DFT results

Crystal	Symmetry	System	observed	Theory	Remark	Result
Ca2ZnNi2	Immm	-0.8% biaxial strain in the (100) plane	-	DFT (PBEsol)	without LO-TO splitting	highest zone-center phonon 220 cm⁻¹
SrGaTaSe5	C2/c	-	-	r2SCAN meta-GGA	-	volume 26.8 Å³ per atom
CaReF6	R-3	+2% biaxial strain in the (11-20) plane, other dimensions held	-	DFT-LDA	-	magnetic moment 0.38 μB per atom
In2PdNi	P4/mmm	-	-	r2SCAN+SOC	-	volume 16.4 Å³ per atom
rutile TiO₂	-	-	band gap 3.05 eV (rutile)	HSE12s	-	calculated band gap 3.79 eV
Ag₄TiTe₄	I4̄2m	(110) in-plane biaxial strain of -1.5%	-	r2SCAN+rVV10	-	energy relative to the unstrained cell 2.907 meV/atom; mean in-plane stress, positive in tension -1.097 GPa
La4Ga2Pb3Ge3	C2	-	-	DFT (PBEsol)	-	volume 26.6 Å³ per atom
TiTaGe	I4/mmm	-	-	DFT (PBEsol)	-	formation energy -0.52 eV per atom
ZrS2	R-3m	-0.5% biaxial strain in the (0001) plane	-	PET-OMAD-S+D3(BJ) (machine-learned potential)	-	volume 20.5 Å³ per atom
1T-VSe₂	P3̄m1	(0001) in-plane biaxial strain of -0.8%	-	r2SCAN+D3(BJ)+SOC	-	magnetic moment 0.36 μB per atom
MnFe2Si	Fm-3m	-	-	DFT (PBEsol)	without LO-TO splitting	highest zone-center phonon 350 cm⁻¹
AlNb2MoW2	C2/m	-	-	HSE06 hybrid DFT	-	volume 16.2 Å³ per atom
Mn₂FeZn	P4/mmm	-	-	HSE06 hybrid DFT	doubtful: it relaxed to a cell whose proportions differ from the given one's by over 8%	density of states within about 0.2 eV of the Fermi level 0.264 states/eV per atom; spin polarisation near the Fermi level -1.57 %; largest spin moment on one atom 4.134 μB
FeGeN₂	P6₃/mmc	-	-	HSE06 hybrid DFT	-	magnetic moment 0.54 μB per atom
Al₄BAs₃Sb₂	Cm	keeping the Ga₄BAs₃Sb₂ lattice	-	PET-OMat-S (machine-learned potential)	without LO-TO splitting	highest zone-center phonon 558 cm⁻¹
chalcopyrite CuBSe2	I-42d	-	-	DFT-LDA	-	calculated band gap 1.38 eV
VCrNi10	C2/m	-	-	PET-OMat-S (machine-learned potential)	-	formation energy -0.09 eV per atom
SnGeSSe₃	P3m1	-	-	sX-LDA	-	calculated smallest direct gap 0.851 eV
D022 Pd₃In	-	+2% biaxial strain in (110), no Poisson relaxation	-	r2SCAN meta-GGA	-	lowest optical phonon at the zone centre (negative if imaginary) 116.5 cm⁻¹
Co₅Si	Amm2	-	-	HSE06 hybrid DFT	-	magnetic moment 1.51 μB per atom
Cu₃AuZn₄	P4/mmm	-	-	HSE06 hybrid DFT	doubtful: it includes the strain energy of another functional's geometry	formation energy -0.14 eV per atom
Sc2Zn	Cmcm	-	-	vdW-DF-cx	-	density of states within about 0.2 eV of the Fermi level 1.005 states/eV per atom
LaCu₂Zn₃	P6/mmm	-	-	DFT (PBEsol)	-	phonon-limited resistivity at 300 K 17.5 μΩ cm
Ba2ScO3Cl	P4/nmm	-	-	BEEF-vdW	-	volume 19.5 Å³ per atom
Ag₁₀InSn	C2/m	(001) in-plane biaxial strain of -1.5%	-	DFT (PBEsol)	without LO-TO splitting	highest zone-center phonon 171 cm⁻¹
Ti₂Pt₂SnSi	P4̄m2	-	-	HSE12s	-	calculated smallest direct gap 1.318 eV
Cu₇Ge	Fm3̄m	[110]–[001] shear strain: +2.25%	-	DFT (PBEsol)	-	electron-phonon coupling constant λ 0.184; electrons' mean free path at 300 K 20.10 nm
In₂Ga₃AlP₆	P4̄m2	-	-	GFN1-xTB (tight binding)	-	volume 23.3 Å³ per atom
Li₂RbPSeS₃	Cm	-	-	r2SCAN meta-GGA	-	mean distance from S to its nearest neighbour 2.051 Å; mean distance from Se to its nearest neighbour 2.216 Å
Ga2Al2AsSb3	Cm	-	-	r2SCAN meta-GGA	-	calculated smallest direct gap 0.794 eV
NaKAuAs	Ama2	-	-	HSEsol+SOC	-	calculated smallest direct gap 1.277 eV; hole mass (harmonic mean over directions) 0.634 m_e; shear modulus (Hill average) 7.31 GPa; Young's modulus (Hill average) 20.14 GPa; Poisson's ratio (Hill average) 0.378; longitudinal speed of sound in a polycrystal 2.627 km/s
ordered W₀.₅Mo₀.₅S₂	P6̄m2	(0001) in-plane biaxial strain of +1.5%	-	rev-vdW-DF2	-	volume 18.4 Å³ per atom